Simulation summary

[PBE0] Nd4InSbS9 [P43212]: energy of formation = -1.75 eV per atom
[RPBE] NaCl-type strontium monoxide: energy of formation = -2.54 eV per atom [lab value: formation enthalpy -592 kJ/mol (NaCl type, 298 K)]
[optB88-vdW] NbCo₃ [P6₃mc, no. 186]: energy of formation = -0.12 eV per atom [lab value: NbCo3 (phase not stated): formation enthalpy -14.1 kcal/mol (298 K)]
[rev-vdW-DF2] hexagonal yttrium disilicide: energy of formation = -0.55 eV per atom
[r2SCAN+rVV10] Ba2BiFeS5 [Pnma]: energy of formation = -1.45 eV per atom
[r2SCANh] Heusler Pd₂TiIn: energy of formation = -0.68 eV per atom
[r2SCANh] lutetium(III) nitride (LuN) [Fm3̄m, no. 225]: energy of formation = -2.07 eV per atom [lab value: formation enthalpy -72.2 kcal/mol (NaCl type)]
[r2SCAN-L] chalcopyrite copper thiogallate: energy of formation = -0.67 eV per atom
[LAK] zircon-type yttrium orthoarsenate: energy of formation = -2.65 eV per atom
[BLYP] NaH [Fm-3m]: energy of formation = -0.27 eV per atom [lab value: formation enthalpy -0.292 eV/atom (rock-salt, 298 K)]
[r2SCAN meta-GGA] Na2Ti2Sb2O [I4/mmm]: energy of formation = -1.26 eV per atom
[HSE06+D3] Cs₂ZnGe₃Te₈ [P2₁2₁2₁, no. 19]: energy of formation = -0.47 eV per atom
[rev-vdW-DF2] B1 magnesium monosulfide: energy of formation = -1.56 eV per atom [lab value: formation enthalpy -351.6 kJ/mol (298 K)]
[DFT (PBEsol)] CsAg₅Te₃ [P4₂/mnm, no. 136]: energy of formation = -0.27 eV per atom
[r2SCAN0] BaTe₄O₉ [C2/c, no. 15]: energy of formation = -1.40 eV per atom
[r2SCAN0] triclinic disilver dimolybdate: energy of formation = -1.55 eV per atom
[PBE+D3] Zn3In2S6 [P3m1]: energy of formation = -0.66 eV per atom
[optB86b-vdW] calcium magnesium disilicate diopside: energy of formation = -3.10 eV per atom [lab value: formation enthalpy -3203.3 kJ/mol (diopside, 298.15 K)]
[vdW-DF2] Pb₃BiV₃O₁₂ [Cc, no. 9]: energy of formation = -2.25 eV per atom
[revTPSS] Rh2O3 [R-3c]: energy of formation = -0.67 eV per atom [lab value: Rh2O3 (phase not stated): formation enthalpy -383 kJ/mol (298 K)]
[r2SCAN meta-GGA] corundum-type Mg4Ta2O9 [P-3c1]: energy of formation = -3.10 eV per atom
[SCAN] barium boride (BaB₆) [Pm3̄m, no. 221]: energy of formation = -0.48 eV per atom [lab value: formation enthalpy -79.6 kcal/mol (298 K)]
[MS2] orthorhombic SiSe2 [Ibam]: energy of formation = -0.45 eV per atom [lab value: formation enthalpy -0.61 eV/atom (298 K, thermochemical tables)]
[r2SCAN meta-GGA] Rb₂In₂(Te₄O₁₀)(TeO₃)₂ [P1̄, no. 2]: energy of formation = -1.41 eV per atom
[r2SCAN0] CrB-type nickel monoboride: energy of formation = -0.16 eV per atom [lab value: formation enthalpy -46.4 kJ/mol (orthorhombic, 298 K)]
[r2SCAN meta-GGA] AlB2-type LuB2 [P6/mmm]: energy of formation = -0.75 eV per atom
[HSE06 hybrid DFT] yuanjiangite (AuSn): energy of formation = -0.13 eV per atom [lab value: formation enthalpy -30.1 kJ/mol (NiAs type, 298 K)]
[vdW-DF3-opt2] manganese metagermanate (MnGeO₃) [Pbca, no. 61]: energy of formation = -1.66 eV per atom
[HSE06+D3] paraelectric antimony sulphoiodide: energy of formation = -0.36 eV per atom [lab value: SbSI (phase not stated): formation enthalpy -25.4 kcal/mol (vapour pressure measurement)]
[DFT (PBE)] enargite-type copper(I) tetrathiophosphate: energy of formation = -0.28 eV per atom
[RPBE] tetragonal palladium monosulfide: energy of formation = -0.30 eV per atom [lab value: formation enthalpy -75 kJ/mol]
[optB88-vdW] RbPb₂Br₅ [I4/mcm, no. 140]: energy of formation = -1.22 eV per atom